Computed values

Crystal  Symmetry  System  Method  Remark  Result  experiment
Ga2Al5As7  C2  -3% biaxial strain in the (100) plane  PET-OMat-S+D3(BJ) (machine-learned potential)  -  cell volume per atom 22 Å^3/atom  -
bcc W  -  -  SCAN  -  incompressibility 329 GPa  bulk modulus = 323.2 GPa (300 K)
NbTi5C2N2  C2  -1% biaxial strain in the (001) plane  PBEsol  -  mean density of states in a window of roughly ±0.2 eV centred on EF 0.595 states/eV per atom; strain energy Es 3.440 meV per atom; avg. in-plane stress (+ = tension) -4.785 GPa  -
calcium bismuth niobium oxide (Ca₂BiNbO₆)  Pmm2, No. 25  -  r²SCAN+rVV10  -  cell volume per atom 16 Å^3/atom  -
TaW2Si6  C222  -  PET-OMat-S (machine-learned potential)  -  cell volume per atom 14 Å^3/atom  -
Hf2Zr3Ti3N8  P2/m  -4.5% biaxial strain in the (001) plane, other dimensions held  PBEsol  -  average distance from each atom to its closest neighbor 2.086 Å; shortest center-to-vertex distance in the N coordination polyhedron 2.041 Å; largest N–ligand distance in the first coordination shell 2.302 Å  -
Mo₃S₆Te₂V  Pm, No. 6  under uniaxial strain of +1.6% in the [100] direction  r2SCAN  -  computed band-gap energy 0.0 eV  -
ordered Hf₀.₇₅Ti₀.₂₅N  Imm2, No. 44  -  LDA  -  cell volume per atom 11 Å^3/atom  -
lithium hafnium molybdenum oxide (Li₂HfMoO₆)  R3̄, No. 148  -  HSE06@PBE  -  computed band-gap energy 4.0 eV  -
LaHO2  P21/m  -  PBEsol  -  computed direct gap Eg,dir 4.068 eV  -
purple plague (Al₂Au)  Fm3̄m, No. 225  uniaxial ε_[111] = +1%, ε⊥ = 0  PBEsol  without LO-TO splitting  highest-frequency Γ mode without LO–TO splitting 260 cm-1  -
HoAs  Fm-3m  +3% biaxial strain in the (110) plane, other dimensions held  PBEsol  not the ground state; doubtful: the cells may be in different spin or electronic states, so their differences needn't come from the stated change  magnetic moment per atom 1.9 μB per atom  -
intermetallic TiMoCoAl₅  P4/mmm, No. 123  under uniaxial strain of +1.5% in the [100] direction  EAM (force field)  -  cell volume per atom 16 Å^3/atom  -
Co₃GeNb₃Si₂Sn  Pm, No. 6  -  PET-OMAD-S (machine-learned potential)  -  cell volume per atom 15 Å^3/atom  -
lanthanum ruthenium bismuth oxide (LaRu₂BiO₆)  R32, No. 155  -  revTPSS  doubtful: it includes the strain energy of another functional's geometry  formation energy from the elements -1.5 eV atom⁻¹  -
Pt₄S₂Se₃Te₃  P3m1, No. 156  -  PBE+D3(BJ)  doubtful: it relaxed to a cell whose proportions differ from the given one's by over 8%  formation energy from the elements -0.4 eV atom⁻¹  -
hexagonal BN  -  external pressure of 0.5 GPa  r²SCAN+rVV10  -  computed band-gap energy 4.0 eV  BN (hexagonal, P63/mmc) at ambient pressure: band gap = 6.4 eV (approximate)
Bi3ZnN  Pm-3m  -  PBE  -  cell volume per atom 24 Å^3/atom  -
ZnCdSSe  Pm  +2% uniaxial strain along [010]  PBEsol  -  computed band-gap energy 0.9 eV  Cd0.5Zn0.5S0.5Se0.5 (wurtzite, P63mc): band gap = 2.45 eV (film, 300 K, optical transmission)
MoFe2B4  Immm  -  PBEsol  -  magnetic moment per atom 0.2 μB per atom  -
matlockite-type BaFCl  P4/nmm  at 0.5 GPa  PBE  -  electron effective mass 0.57 mₑ  -
intermetallic MnFePtNi  Pmmm, No. 47  +6.75% shear, axes [100] and [010]  LDA  -  magnetic moment per atom 0.0 μB per atom  -
Ag₂Nb₂O₃Se₃  R3, No. 146  in the unit cell of Na₂Nb₂O₃Se₃  optB86b-vdW  -  computed band-gap energy 0.0 eV  -
LuNbO₈Si₂  I4̄m2, No. 119  +3.6% (100) biaxial strain, out-of-plane dimension fixed  PBE  -  strain energy Es 43.16 meV per atom; avg. in-plane stress (+ = tension) 15.68 GPa  -
GaAlP2  P-4m2  -1.2% biaxial strain in the (110) plane  PBEsol  -  static εr 12  -
ordered Hf₀.₅Ti₀.₅Si₂  Amm2, No. 38  (010) in-plane biaxial strain of -3.6%  PBE  -  cell volume per atom 15 Å^3/atom  -
lithium manganese cobalt oxide (Li₂Mn₂CoO₈)  C2/m, No. 12  (001) in-plane biaxial strain of -2%  MACE-MPA-0 (machine-learned potential)  -  strain energy Es 6.354 meV per atom; avg. in-plane stress (+ = tension) -4.970 GPa  -
Ni3Al4  C2/m  -1% uniaxial strain along [010]  PBE  -  mean density of states in a window of roughly ±0.2 eV centred on EF 0.492 states/eV per atom  -
BaTeF6  Fdd2  -2% uniaxial strain along [010]  HSE06@PBE  -  computed band-gap energy 7.1 eV  -
O₂Si  Cc, No. 9  under uniaxial strain of +3% in the [010] direction  HSE06  -  computed band-gap energy 7.2 eV  unstrained O2Si (amorphous, fused silica): band gap = 9.0 eV (298 K)
α-SnCN2H5I3  Amm2  +3% uniaxial strain along [010], other dimensions held  r2SCAN  -  reciprocal of the direction-averaged inverse hole effective mass 0.122 mₑ; strain energy Es -0.026 meV per atom; uniaxial normal stress (compression negative) 0.089 GPa  -
B₂N₃Sc  Fmm2, No. 42  -  r²SCAN+rVV10  -  ρ 3.044 g/cm³; average distance from each atom to its closest neighbor 1.543 Å; a-axis length 5.786 Å; lattice parameter b 8.461 Å; length of lattice vector c 4.840 Å; avg. NN distance at the Sc site (3 neighbors) 2.050 Å  -